First-principles data

Within GGA-PBEsol, beta-iron monoboride (Pnma) (+2% biaxial strain parallel to (001), zero out-of-plane strain) is found to have an electronic density of states near the Fermi level (within about 0.2 eV) of 0.848 states/eV per atom, a DOS spin polarization near EF of -67.64 % and a maximum local spin moment of 1.283 Bohr magnetons. Experiment gives unstrained FeB (Pnma) an ordered moment of 1.1 μB (for Fe, 4 K, magnetisation).